{"formula": "Au3Sr2", "sg": "#63", "xc": "DFT (PBEsol)", "average volume per atom [Å^3/atom]": 26.4}
{"formula": "phenacite-type germanium nitride", "xc": "PET-OMat-S (machine-learned potential)", "average volume per atom [Å^3/atom]": 12.7}
{"formula": "CoNi3Ru3", "sg": "#44", "xc": "HSE06 hybrid DFT", "remark": "doubtful: the cell isn't fully relaxed", "average volume per atom [Å^3/atom]": 12.5}
{"formula": "FeCr2S4 (iron chromium sulfide)", "sg": "#12", "lab value": "FeCr2S4 (Fd-3m): volume 17.85 Å³/atom (diffraction)", "xc": "r2SCAN meta-GGA", "average volume per atom [Å^3/atom]": 13.6}
{"formula": "Ti6C5O", "sg": "C2/m", "xc": "DFT (PBEsol)", "average volume per atom [Å^3/atom]": 9.8}
{"formula": "Fe3Hf4V3W2", "sg": "#166", "xc": "MACE-MPA-0 (machine-learned potential)", "average volume per atom [Å^3/atom]": 16.1}
{"formula": "Sr6Rh2Ag", "sg": "P-31m", "xc": "SevenNet-0 (machine-learned potential)", "average volume per atom [Å^3/atom]": 40.1}
{"formula": "ZrSiO4 (zirconium silicate)", "sg": "#15", "lab value": "ZrSiO4 (I41/amd): volume 10.99 Å³/atom (diffraction)", "xc": "rigid-ion Morse (force field)", "average volume per atom [Å^3/atom]": 9.9}
{"formula": "ordered GaSe0.5S0.5", "sg": "#160", "xc": "r2SCAN+D3(BJ)", "average volume per atom [Å^3/atom]": 22.9}
{"formula": "BaPPt2", "sg": "#70", "xc": "OFR2", "average volume per atom [Å^3/atom]": 25.8}
{"formula": "Al3Ni2PdZr3", "sg": "#189", "xc": "LAK", "average volume per atom [Å^3/atom]": 17.1}
{"formula": "CuLa6Se5", "sg": "#12", "xc": "r2SCAN meta-GGA", "average volume per atom [Å^3/atom]": 28.5}
{"formula": "ordered Ta0.5Nb0.5Mo", "sg": "#123", "xc": "r2SCAN meta-GGA", "average volume per atom [Å^3/atom]": 16.6}
{"formula": "Ru4Sn6Y", "sg": "#121", "xc": "DFT (PBEsol)", "average volume per atom [Å^3/atom]": 20.7}
{"formula": "Cs2F6RbSc", "sg": "#225", "xc": "r2SCAN meta-GGA", "average volume per atom [Å^3/atom]": 20.6}
{"formula": "In3La2MgSr2", "sg": "#160", "xc": "DFT (PBEsol)", "average volume per atom [Å^3/atom]": 30.9}
{"formula": "Co3Cu2Ru3", "sg": "#25", "xc": "r2SCAN meta-GGA", "remark": "doubtful", "average volume per atom [Å^3/atom]": 12.3}
{"formula": "ordered Mg1.75Cd0.25Si", "sg": "#215", "xc": "r2SCAN meta-GGA", "average volume per atom [Å^3/atom]": 21.1}
{"formula": "ordered CdSe0.2Te0.8", "sg": "#82", "xc": "DFT-LDA", "average volume per atom [Å^3/atom]": 31.4}
{"formula": "Ba2Cu2Se2Te", "sg": "#2", "xc": "DFT (PBEsol)", "remark": "doubtful: it relaxed to a cell whose proportions differ from the given one's by over 8%", "average volume per atom [Å^3/atom]": 27.7}
{"formula": "AgHfSc", "sg": "#62", "xc": "r2SCAN+D3(BJ)-ATM", "average volume per atom [Å^3/atom]": 20.6}
{"formula": "Mg3O16W4Zn", "sg": "#5", "xc": "HSE06 hybrid DFT", "average volume per atom [Å^3/atom]": 11.0}
{"formula": "NiYZn3", "sg": "#11", "xc": "r2SCAN meta-GGA", "average volume per atom [Å^3/atom]": 16.7}
{"formula": "VMo3B4", "sg": "Pm", "xc": "SevenNet-0 (machine-learned potential)", "average volume per atom [Å^3/atom]": 10.2}